Crystal & Space group & System & Theory & Remark & Result & lab value \\
\hline
CsPdPtSe3 & C2/m & gap: own, wavelength: 589, thickness: 500 & r2SCAN+rVV10 with independent particles and r2SCAN+rVV10's gap & - & independent-particle electronic dielectric constant 11.88 & - \\
B2 RhGa & Pm-3m & - & phonons alone in r2SCAN, at 300 K & - & mean free path of conduction electrons at room temperature with the r2SCAN meta-GGA 13.6 nm & - \\
TlTaOI4 & C2 & - & derived from perturbation theory for the dielectric response (r2SCAN) & - & largest principal refractive index 2.87; largest principal Born effective charge of Ta 8.44 e & - \\
molybdenum dihydride (MoH2) & #186 & - & anisotropic Eliashberg theory in PBEsol & - & superconducting critical temperature Tc (anisotropic Migdal–Eliashberg) 0.9 K & - \\
Ge2HBr·2H2O & #8 & - & r2SCAN+rVV10 & - & electron effective mass for density of states calculations 0.35 m_0; electron effective mass in the lightest direction 0.06 m_0; CB to CB+1 separation ΔE at the CBM k-point 2.26 eV; hole density-of-states effective mass 1.78 m_0; smallest principal effective mass of holes 0.35 m_0; VB1–VB2 splitting at the VBM 0.01 eV & - \\
Ca2TiSiO6 & Fm-3m & - & the Bethe-Salpeter equation (on r2SCAN's bands) & - & E(S1) − E(T1) 111.7 meV; BSE binding energy of the lowest singlet exciton 0.720 eV & - \\
Cu3In7Sn2S16 & #25 & - & r2SCAN & - & enthalpy of formation -0.66 eV atom⁻¹ & - \\
chromium sulfide bromide (CrSBr) & #59 & - & r2SCAN+rVV10 & - & enthalpy of formation -1.07 eV atom⁻¹ & - \\
K2Sb & #166 & - & r2SCAN+rVV10 & - & enthalpy of formation -0.55 eV atom⁻¹ & - \\
MnPtGe & P-62m & - & r2SCAN & the magnetic order is undecided & net magnetization 0.00 Bohr magnetons per atom & MnPtGe (P-62c): saturation moment per atom = 1.1 μB (powder, 1.8 K, SQUID magnetometry) \\
Ti2NbN3 & #194 & - & r2SCAN & - & net magnetization 0.00 Bohr magnetons per atom & - \\
aluminum thiophosphate (AlPS4) & #112 & - & GW (G0W0@r2SCAN) & - & computed bandgap 5.03 eV & - \\
ThVN3 & #161 & - & DD-RSH-CAM with spin-orbit coupling & - & computed bandgap 1.88 eV & - \\
TiO(SeO4) & #14 & - & r2SCAN+rVV10 & - & enthalpy of formation -1.77 eV atom⁻¹ & - \\
Na2PdAs2 & #63 & - & r2SCAN & - & clamped-ion dielectric permittivity ε(∞) 12.45; min. optical phonon freq. (Γ point) 21 cm^-1; frequency of the highest optical mode at the Γ point (LO–TO splitting included) 297 cm^-1 & - \\
hexagonal lithium zinc antimonide & #186 & - & r2SCAN & - & enthalpy of formation -0.45 eV atom⁻¹ & - \\
FePSe & #18 & - & HSE06 & - & computed bandgap 1.58 eV & - \\
Zr3P & #62 & - & r2SCAN & - & net magnetization 0.00 Bohr magnetons per atom & - \\
Na2PtCl6 & #148 & - & r2SCAN+rVV10 & - & volumetric mass density 3.61 g/cm^3; cohesive energy of the solid 3.17 eV atom⁻¹ & - \\
senarmontite (antimony trioxide) & - & - & r2SCAN & - & mean effective mass m* of the heavier charge carrier 4.38 m_0; ratio of the larger to the smaller of the average electron and hole effective masses 6.39 & - \\
InTeI & P3m1 & - & DD-RSH-CAM with spin-orbit coupling & - & computed DD-RSH-CAM direct–fundamental gap difference Eg,dir − Eg 0.00 eV & - \\
TiTaCN & #160 & - & r2SCAN & - & atomic volume 10.4 Å3/atom & - \\
Y3Tc3Ga8 & #71 & - & r2SCAN & - & vF 3.48 10⁵ m/s & - \\
YCo5 & P6/mmm & - & r2SCAN & - & net magnetization 1.32 Bohr magnetons per atom & net moment = 1.4 μB/atom (at 4 K, by SQUID magnetometry, on a single crystal) \\
tin sesquioxide (Sn2O3) & #31 & - & HSE06 & - & computed bandgap 2.10 eV & - \\
RbClF2 & R-3m & - & r2SCAN+rVV10 & - & volumetric mass density 2.65 g/cm^3; energy above the convex hull of competing phases -14 meV/atom; cohesive energy of the solid 2.83 eV atom⁻¹ & - \\
SrNiGe & Pnma & - & r2SCAN, for the best-conducting or the mean polarisation & - & lowest plasmon energy (best-conducting or mean polarization) 12.70 eV & - \\
Si2(CN2)N2 & #41 & - & r2SCAN+rVV10 with independent particles and HSE06's gap & - & independent-particle electronic dielectric constant 3.35; νd 35.6; difference in optical absorption threshold between polarizations 0.32 eV; absorption coefficient at 589 nm 0.00 per μm & - \\
PbSc2Se4 & #62 & - & HSE06 & - & computed Eg^dir 2.21 eV & - \\
LiGdCl4 & I41/a & - & LDA & - & TDDFT absorption depth at 30.4 nm 59.8 nm; TDDFT absorption depth at 58.4 nm 11.3 nm; TDDFT reflectance at 30.4 nm 0.49 %; TDDFT reflectance at 58.4 nm 8.5 %; optical penetration depth at 30.4 nm divided by that at 58.4 nm 5.3 & - \\
KFeSeS & #12 & - & r2SCAN & - & enthalpy of formation -0.97 eV atom⁻¹ & - \\
gamma-lithium phosphate & - & - & r2SCAN & - & max. principal κL (300 K, BTE, r2SCAN) 13.60 W/m·K; phonon mean-free-path at a normalised accumulated thermal conductivity of 0.5 at room temperature (Peierls–Boltzmann equation, r²SCAN) 59.6 nm; r2SCAN-BTE orientationally averaged lattice thermal conductivity at room temperature in the isotopically pure limit 12.63 W/m·K; four-phonon scattering fraction for heat-carrying modes at room temperature from the Boltzmann transport equation with r2SCAN 6 % & - \\